As measured, BiVO4 (C2/c) has a bulk modulus of 150 GPa. MACE-MPA-0 (machine-learned potential) gives BiVO4 (bismuth vanadium tetraoxide) (Cmmm) (remark: doubtful: it relaxed to a cell whose proportions differ from the given one's by over 8%) an incompressibility of 164 GPa.
DFT-PBE gives Al4NP3 (R3m) an incompressibility of 93 GPa.
DFT-PBEsol gives ordered Sr0.5Ca0.5HfO3 (Fm-3m) an incompressibility of 172 GPa.
Measurements on BeTe (zinc blende (B3), F-43m) find a bulk modulus of 66.8 GPa (powder, 300 K). DFT-PBEsol predicts that wurtzite beryllium telluride has an incompressibility of 61 GPa.
PW91 predicts that L12 TaCo3 (Pm-3m) has an incompressibility of 254 GPa.
PET-OMAD-S (machine-learned potential) predicts that Nb3AsP2 (Cm) (ordered, space group Cm, 42% unlike pairs) has an incompressibility of 170 GPa.
MACE-MPA-0 (machine-learned potential) gives BeAg2SiO4 (Pc) an incompressibility of 115 GPa.
SevenNet-l3i5 (machine-learned potential) predicts that MoNi (P2/m) has an incompressibility of 238 GPa.
PBE+D3(BJ) predicts that AlIn2As3 (I-4m2) has an incompressibility of 59 GPa.
DFT-r2SCAN gives B2 ScCu (Pm-3m) an incompressibility of 96 GPa.
PET-OMat-S (machine-learned potential) predicts that Ni3Co4Mn (P-4m2) has an incompressibility of 164 GPa.
DFT-PBEsol gives ordered In0.5Ga0.5Sb (P3m1) an incompressibility of 46 GPa.